Calculated properties

hafnium tin carbide MAX phase was studied in BLYP, where its lattice constant a equals 3.398 Å and its lattice constant c equals 14.605 Å. In experiments on it, a = 3.32, c = 14.388 Å.